γ-GaSe (under biaxial strain of +3% in the (0001) plane) was studied in r²SCAN+D3(BJ)-ATM, where its volume per atom equals 26 Å³/atom. When unstrained GaSe (P63/mmc) is measured, the volume is 24.13 Å³/atom (diffraction). Within WC, SnMgN$_2$ (R3m, #160) (external pressure of 2.5 GPa) is found to have a volume per atom of 14 Å³/atom. Within DFT (PBE), ZnCdTe$_2$ (P$\bar{4}$m2, #115) (remark: doubtful: the cell may not be fully relaxed) is found to have a volume per atom of 33 Å³/atom. β-Ge$_3$N$_4$ (-1.6% [0001] uniaxial strain) was studied in MACE-MPA-0 (machine-learned potential), where its volume per atom equals 13 Å³/atom.